Crystal, Space group, Case, Theory, Remark, Result, measured
"layered hexagonal ZnO co-doped with 4.17 cat% Li and 4.17 cat% In, held flat", -, "stress-free, one quasi-random Zn44Li2In2O48 cell", GGA-PBEsol, not checked against measurements, a-axis lattice constant 3.422 Å; unit-cell edge c 4.493 Å, -
B2 YAu, Pm3̄m, -, RPBE, -, cell parameter a 3.640 Å, a = 3.559 Å (diffraction)
perovskite compound SrTiO₃, -, "(001) film at +3% biaxial strain, space group Ima2, pseudocubic axes a ≤ b", GGA-PBEsol, not checked against measurements, a-axis lattice constant 4.010 Å; length of lattice vector b 4.010 Å; cell parameter along the c axis 3.805 Å; Vf.u. 61.18 Å³; average cation–anion–cation bond angle between linked octahedra 166.4 degrees, -
TiAl2, I41/amd, -, r²SCAN, -, cell parameter a 3.950 Å; unit-cell edge length c 24.160 Å, "a = 3.967, c = 24.297 Å"
Al₀.₇₅Sc₀.₂₅N in the sodium chloride structure with Zn occupying 2.08% of the cation positions and O occupying 2.08% of the anion positions, -, "stress-free, one quasi-random Al35Sc12ZnN47O cell", r²SCAN+rVV10, not checked against measurements, a-axis lattice constant 4.175 Å, -
polar orthorhombic Hf₀.₅Zr₀.₅O₂ with Si substituting for 6.25% of the cations, -, "(111) film at -1% biaxial strain, one quasi-random Hf15Zr15Si2O64 cell", r²SCAN+rVV10, not checked against measurements, a-axis lattice constant 5.280 Å; unit-cell dimension along the b axis 4.990 Å; unit-cell edge c 5.019 Å, -
perovskite (SrTiO₃)_4 containing 1 substitutional Zr at Ti positions, -, "(001) film clamped to the lattice of SrVO3, space group P4, pseudocubic axes a ≤ b", DFT-LDA, not checked against measurements; for one orientation of the dopants, a-axis lattice constant 3.776 Å; length of lattice vector b 3.776 Å; cell parameter along the c axis 4.053 Å; Vf.u. 57.80 Å³; average cation–anion–cation bond angle between linked octahedra 164.6 degrees, -
"(Zn, Ti)-codoped Al₀.₆₇Sc₀.₃₃N in the rocksalt structure (4.17% and 4.17% of cation sites, respectively)", -, "stress-free, one quasi-random Al28Sc16Ti2Zn2N48 cell", r²SCAN, not checked against measurements, a-axis lattice constant 4.238 Å, -
hexagonal wurtzite GaN having Zn on 12.5% of its cation sites and compensating vacancies on 4.17% of its N sites, -, "stress-free, one quasi-random Ga42Zn6N46 cell", HSE, not checked against measurements, a-axis lattice constant 3.207 Å; unit-cell edge c 5.210 Å, -
C40 VSi2, P6222, -, r²SCAN, -, cell parameter a 4.5298 Å; unit-cell edge length c 6.3261 Å, "a = 4.562, c = 6.359 Å (hexagonal, CrSi2 type)"
wurtzite AlN co-doped with Ca (16.7% of cation sites) and Si (16.7% of cation sites), -, "(0001) film at -2% biaxial strain, one quasi-random Al32Ca8Si8N48 cell", r²SCAN, not checked against measurements, a-axis lattice constant 3.122 Å; unit-cell edge c 5.154 Å, -
rutile-structured TiO₂ with 2 aluminum substituted for titanium and 1 missing oxygen atom per 16 formula units, -, "lowest arrangement found, (101) film strained 50% of the way to the lattice of IrO2, space group Cm, the ideal rutile cell's axes", DFT-LDA, not checked against measurements; the rutile cell can't hold a distortion that may lower it; functionals give different space groups; for one orientation of the dopants, a-axis lattice constant 4.562 Å; length of lattice vector b 4.488 Å; cell parameter along the c axis 2.916 Å; Vf.u. 29.85 Å³; maximum deviation of the cell angles from 90° 1.0 degrees, -
polar orthorhombic (Pca21) HfO2 with N on 3.12% of the anion sites and compensating vacancies on 1.56% of the O sites, -, "(111) film at +2% biaxial strain, Hf32O61N2 cell", DFT-LDA, not checked against measurements, a-axis lattice constant 5.233 Å; unit-cell dimension along the b axis 5.021 Å; unit-cell edge c 5.043 Å, -
Hf₀.₅Zr₀.₅O₂ (polar orthorhombic Pca2₁) doped with Gd on 6.25% of the cation sublattice and charge-balanced by vacancies on 1.56% of O sites, -, "(001) film at +2% biaxial strain, one quasi-random Hf15Zr15Gd2O63 cell", GGA-PBEsol, not checked against measurements, a-axis lattice constant 5.364 Å; unit-cell dimension along the b axis 5.154 Å; unit-cell edge c 5.027 Å, -
Lu-doped wurtzite AlN with Lu on 8.33% of cation sites, -, "(0001) film at -1% biaxial strain, one quasi-random Al44Lu4N48 cell", r²SCAN+rVV10, not checked against measurements, a-axis lattice constant 3.125 Å; unit-cell edge c 5.044 Å, -
wurtzite AlN with Mg on 25% of the cation sites and Ta on 12.5% of the cation sites, -, "(0001) film at +1% biaxial strain, one quasi-random Al30Mg12Ta6N48 cell", GGA-PBEsol, not checked against measurements, a-axis lattice constant 3.259 Å; unit-cell edge c 4.996 Å, -